Calculated properties

MgCo3Ti4O12 (Im-3) was studied in PBE+U, where its V/N equals 10.4 A^3/atom. Within GFN1-xTB (tight binding), a two-dimensional crystal of ZrTiSe4 (strained +1.6% along both in-plane axes) is found to have a frequency of the lowest Γ-point optical mode (negative values denote imaginary frequencies) of -38.67 cm^-1. Within DFT (PBEsol), FeGa (Pm-3m) (at the lattice parameters of RuGa) (remark: without LO-TO splitting) is found to have a top zone-centre optical mode of 199 cm^-1. SiGeC14 (Imm2) (+1.5% biaxial strain in the (001) plane) was studied in DFT (PBE), where its V/N equals 7.3 A^3/atom. 1T-cobalt ditelluride was studied in DFT (PBE), where its electronic DOS in a window of about ±0.2 eV centered on the Fermi energy equals 0.539 states/eV per atom and its mean Fermi speed equals 5.358 10⁵ m/s. Within r2SCAN meta-GGA, Mn2NiCu (R3m) (under +2.4% shear between [0001] and [11-20]) is found to have an average nearest-neighbor distance ⟨d_NN⟩ of 2.404 Å, a minimum first-shell distance around Ni of 2.459 Å and a longest Ni bond length in the first coordination shell of 2.543 Å. YAgSTe (Pmm2) (+2% biaxial strain in the (001) plane) was studied in r2SCAN meta-GGA, where its calculated direct band gap equals 0.952 eV. Within DFT (PBEsol), CuInSSe (Pmm2) (-2.25% uniaxial strain along [100]) is found to have a frequency of the lowest Γ-point optical mode (negative values denote imaginary frequencies) of 53.16 cm^-1. Within SevenNet-l3i5 (machine-learned potential), PtPdNi2Si4 (Pm) is found to have a ΔE_f of -0.56 eV atom⁻¹. VRh3Co3As4 (P-6m2) was studied in DFT (PBE), where its maximum site-projected spin moment equals 2.350 Bohr magnetons. Within DFT (PBEsol), CuPt-ordered In2SbAs ((0001) in-plane biaxial strain of -2.4%) is found to have a calculated band gap of 0.00 eV. As measured, InAs0.50Sb0.50 (alloy, zinc blende, F-43m) has a band gap of 0.11 eV (film, 5 K, magneto-infrared transmission). Within DFT (PBE), Pd2Ni2GeSi3 (Pm) ((001) in-plane biaxial strain of -1.5%) is found to have a calculated band gap of 0.00 eV. Within PBE+D3(BJ), tellurium-I (uniaxial strain ∥ [0001]: +2.4%) is found to have a lattice constant a of 4.266 Å, a c-axis lattice parameter of 6.116 Å, a theoretical density of 6.594 g/cm^3, an average nearest-neighbor distance ⟨d_NN⟩ of 2.922 Å, a minimum first-shell distance around Te of 2.922 Å and a longest Te bond length in the first coordination shell of 2.922 Å. Experiment gives unstrained Te (trigonal, P3121) a = 4.46, c = 5.95 Å and a density of 6.2 g/cm³. hcp silver was studied in DFT (PBE), where its frequency of the lowest Γ-point optical mode (negative values denote imaginary frequencies) equals 63.24 cm^-1. Within r2SCAN+D3(BJ), NbReS2Se2 (P-6m2) ((0001) in-plane biaxial strain of +1.5%) is found to have an electronic DOS in a window of about ±0.2 eV centered on the Fermi energy of 0.670 states/eV per atom, an E(ε) − E(0) of 6.556 meV/atom and a mean in-plane stress (negative in compression) of 3.538 GPa. GaAlB2N4 (P3m1) was studied in DFT (PBEsol), where its lattice constant a equals 2.862 Å, its c-axis lattice parameter equals 9.453 Å, its theoretical density equals 4.318 g/cm^3 and its average nearest-neighbor distance ⟨d_NN⟩ equals 1.646 Å.